Simulation summary

## WNbS2Se2 (space group P-6m2)
BEEF-vdW results
theoretical bandgap energy: 0.0 eV

## MgScRh4 (space group F-43m)
HSE06 results
theoretical bandgap energy: 0.0 eV

## Cd4Se3Te (space group Cm)
GW (G₀W₀@HSE06) results
theoretical bandgap energy: 1.6 eV

## ordered LiSr₀.₅Ca₀.₅Bi (space group P3̄m1)
r²SCAN results
theoretical bandgap energy: 0.7 eV

## Rb4NaH5 (space group R-3m)
HSE06 results
theoretical bandgap energy: 3.9 eV

## SrLa2ZnO5 (space group I4/mcm)
r2SCAN+D3(BJ)-ATM results
theoretical bandgap energy: 3.7 eV

## Si4GeSn3 (space group P2), -1.2% uniaxial strain along [001]
HSE06 results
theoretical bandgap energy: 0.3 eV

## high-temperature Ru₂Ge₃, biaxially strained by +1.5% in the (001) plane
HSE06 results
theoretical bandgap energy: 0.6 eV
observed: unstrained Ru2Ge3 (tetragonal (high-temperature), P-4c2): band gap = 0.34 eV (high-temperature phase, from resistivity, resistivity vs temperature)

## ordered BeSn₀.₅Ge₀.₅As₂ (space group I4̄), +2% (001) biaxial strain, out-of-plane dimension fixed
HSE06 results
theoretical bandgap energy: 1.3 eV

## HfPtZn2 (space group Fm-3m)
HISS results
theoretical bandgap energy: 0.0 eV

## AuGaSeS (space group C2)
RS-DDH results
theoretical bandgap energy: 2.6 eV

## MnPd₂In (space group Fm3̄m), biaxially strained by -0.75% in the (001) plane
LAK results
theoretical bandgap energy: 0.0 eV

## ordered AlAs₀.₂Sb₀.₈ (space group R3m)
HSE06 results
theoretical bandgap energy: 1.1 eV

## CdZn₅SSe₅ (space group Cm)
DD-r2SCANH results
theoretical bandgap energy: 2.8 eV

## lithium oxide (space group Fm3̄m), +3% axial strain in the [111] direction
HSE06@PBE results
theoretical bandgap energy: 6.6 eV
observed: unstrained Li2O (Fm-3m): band gap = 8.0 eV

## WRhAl (space group P3₁12)
PBEsol+DMFT results
theoretical bandgap energy: 0.0 eV

## tetragonal lead titanate (space group P4mm), -2% axial strain in the [100] direction
GW (G₀W₀@PBEsol) results
theoretical bandgap energy: 3.7 eV

## Rb₂SeBr₄ (space group I4/mmm), biaxially strained by +2% in the (110) plane
HSE06 results
theoretical bandgap energy: 2.9 eV

## Cd₂LaZn₃ (space group P6/mmm), in the Mg₂LaZn₃ lattice
M06-SX results
theoretical bandgap energy: 0.0 eV

## ordered CuAlSe₀.₅S₁.₅ (space group C2), +1% axial strain in the [010] direction
PBEsol results
theoretical bandgap energy: 1.5 eV

## Al₃BNP₃ (space group Cm)
HSE06 results
theoretical bandgap energy: 0.9 eV

## Au₆As₂O₆SeS (space group R3)
PBEsol results
theoretical bandgap energy: 0.9 eV

## Cd₃WN₄ (space group I4̄2m)
B3PW91 results
theoretical bandgap energy: 2.4 eV

## Mg₂Ge₂PBi₃ (space group C2), strained +4.5% in shear between [001] and [010]
r²SCAN results
remark: doubtful: the gap is so narrow that the bands may be crossed or inverted
theoretical bandgap energy: 0.1 eV